Computed values

crystal, space group, system, method, computed band gap [eV], lab value
lead dichloride, "P21/m, no. 11", "(100) biaxial strain, ε = +0.5%", hybrid DFT (HSE06), 4.36, "PbCl2 (Pnma): band gap 4.86 eV (probably a direct gap, at an unstated temperature, from optical spectra, on microcrystals embedded in NaCl)"
Sr2TaNO3, "Cmcm, no. 63", "(010) biaxial strain, ε = -3.6%", HSE03, 1.58, -
rubidium auride, "Fm-3m, no. 225", using the CsAu cell parameters, MN15-L, 2.15, -
BeCd2Zn2Se5, "Imm2, no. 44", -, hybrid DFT (HSE06), 2.12, -
Ga2AlP2N, "I-4m2, no. 119", -, evGW0@r2SCAN, 1.68, -
Na6Al2AsP3, "Cm, no. 8", -, HSEsol, 1.99, -
osmium(IV) oxide, "Pa-3, no. 205", -, SCAN, 0.00, -
YHfIr2Al, "I-4m2, no. 119", -, HSEsol, 0.00, -